triclinic C4H12I4N2 [P-1, triclinic], at 6 GPa; r2SCAN meta-GGA; V/N 12 Å3/atom [experiment: C4H12I4N2 (P-1) at ambient pressure: volume = 14.74 Å³/atom (295 K, diffraction)]
Zr5MnSb3 [P63/mcm], spins alternating (0001) planes; DFT (PBEsol); V/N 20 Å3/atom
MnNF [Pmn21], at 4 GPa; DFT-LDA; V/N 9 Å3/atom
trigonal PtNbHfS6 [P3m1, trigonal], -1.5% biaxial strain in the (0001) plane; rev-vdW-DF2; V/N 20 Å3/atom
trigonal Be3Cd3S2Se4 [P3m1, trigonal]; DFT (PBEsol); V/N 21 Å3/atom
tetragonal AgZrSc4 [P4/mmm, tetragonal]; HSE06 hybrid DFT; V/N 23 Å3/atom
rhombohedral Al2Ga3In2N7 [R3m, rhombohedral]; HSE06 hybrid DFT; V/N 12 Å3/atom
tetragonal Co2NiTi [P4/mmm, tetragonal]; SCAN (remark: doubtful: it relaxed to a cell whose proportions differ from the given one's by over 8%); V/N 12 Å3/atom